Calculated properties

Q: What does PET-OMAD-S (machine-learned potential) give for WC-type molybdenum mononitride in P-6m2?
A: The V/N is 10 Å3/atom.
Experimentally, MoN (P63mc) has a volume of 10.01 Å³/atom (diffraction).

Q: What does r2SCAN give for zirconium mononitride (ZrN) in P6_3/mmc ((0001) biaxial strain, ε = +1.5%) (remark: doubtful)?
A: The average vF is 4.679 10⁵ m/s.

Task: estimate the LDA result for beta-diniobium nitride ((0001) biaxial strain, ε = -3.6%).
Answer: cell parameter a 5.048 Å, c-axis length 5.089 Å, calculated density 8.865 g/cm3, mean nearest-neighbour (NN) spacing 2.108 Å, smallest first-neighbour distance of nitrogen 2.106 Å and longest N–X distance (X = first-shell neighbor) 2.114 Å
Measurements on unstrained Nb2N (phase not stated) find a density of 8.08 g/cm³. Measurements on unstrained Nb2N (β, P-31m) find a = 5.267, c = 4.988 Å.

Q: What does rev-vdW-DF2 give for Mg4ZrSnO8 in P2/m ((001) biaxial strain, ε = +4.5%)?
A: The orientationally averaged effective hole mass (harmonic average) is 1.379 m_e.

Q: What does HSE06@PBE give for monoclinic zinc tungstate ([100]–[010] shear strain: +3%)?
A: The calculated minimum direct energy gap is 4.699 eV.

Q: What does PBEsol give for Ti4CN3 in C2/m?
A: The near-Fermi-level density of states (DOS, window half-width ≈ 0.2 eV) is 0.358 states/eV per atom.

Q: What does PW91 give for TaTe2 in P63mc?
A: The near-Fermi-level density of states (DOS, window half-width ≈ 0.4 eV) is 0.682 states/eV per atom.

Task: estimate the PBE result for CuCo2AlO4 in C2/m.
Answer: cell parameter a 11.67 Å, lattice parameter b 2.882 Å, c-axis length 4.975 Å, calculated density 5.462 g/cm3, mean nearest-neighbour (NN) spacing 1.903 Å and conventional unit cell angle β 98.15 deg

Task: estimate the rVV10 result for ScGe2GaTe5 in P3m1 (ε_biax = +2% in the (0001) plane, all other strains zero).
Answer: near-Fermi-level density of states (DOS, window half-width ≈ 0.2 eV) 0.453 states/eV per atom, energy relative to the unstrained structure 6.236 meV per atom and average in-plane stress (σxx + σyy)/2 (tensile > 0) 1.618 GPa

Q: What does r2SCAN give for a two-dimensional structure of Hg2CrO4 (in the unit cell of Hg2MoO4) (remark: doubtful)?
A: The E_vac − E_VBM is 7.7 eV.

Task: estimate the PBE result for La2PbSnSe6 in I4/m.
Answer: formation energy from the elements -0.9 eV per atom

Q: What does PET-OMAD-S+D3(BJ) (machine-learned potential) give for In2NCl in R3m?
A: The V/N is 21 Å3/atom.

Q: What does SCAN give for Sr2TiMnO6 in P4/mmm (+1.6% biaxial strain in the (001) plane, other dimensions held) (remark: not the ground state)?
A: The maximum local spin moment is 2.645 μB.

Task: estimate the PBE result for PbSiGe6 in Amm2.
Answer: cell parameter a 4.148 Å, lattice parameter b 8.331 Å, c-axis length 11.84 Å, calculated density 5.446 g/cm3, mean nearest-neighbour (NN) spacing 2.523 Å and smallest first-neighbour distance of silicon 2.523 Å

Task: estimate the MACE-MPA-0 (machine-learned potential) result for CuCrWS4 in P2/m.
Answer: bulk modulus K 48 GPa

Task: estimate the PBE+U result for Cr2SbO6 in P4_2/mnm.
Answer: V/N 11 Å3/atom

Q: What does PBE give for Ti2PtNiSi4 in Pm (-0.5% biaxial strain in the (010) plane)?
A: The V/N is 15 Å3/atom.

Q: What does PBE give for a two-dimensional structure of tungsten disulphide (WS2) (remark: without LO-TO splitting)?
A: The top zone-centre optical mode is 422 cm-1.

Q: What does PET-OMAD-S+D3(BJ) (machine-learned potential) give for Mg3BiPAs2 in P-6m2?
A: The V/N is 28 Å3/atom.

Task: estimate the MACE-MPA-0 (machine-learned potential) result for Mo3Sb2 in R-3m.
Answer: shear modulus (VRH average) 30.82 GPa, Hill-averaged Young's modulus 83.37 GPa, elastic stiffness c11 134.4 GPa, elastic stiffness c12 70.65 GPa, elastic stiffness c13 71.34 GPa and elastic stiffness c33 153.6 GPa

Q: What does MS2 give for CSi3O8 in C2?
A: The orientationally averaged effective hole mass (harmonic average) is 2.215 m_e.

Task: estimate the LDA result for Sb4S3Te3 in Immm (pressure: 2 GPa).
Answer: near-Fermi-level density of states (DOS, window half-width ≈ 0.2 eV) 0.576 states/eV per atom

Task: estimate the PBE result for Ga3AlPAs3 in Cm.
Answer: orientationally averaged effective hole mass (harmonic average) 0.133 m_e

Task: estimate the PET-OMAD-S (machine-learned potential) result for Ag3NbSe4 in Imm2.
Answer: polycrystalline shear wave velocity 1.216 km/s and Debye temperature from elastic constants 137.4 K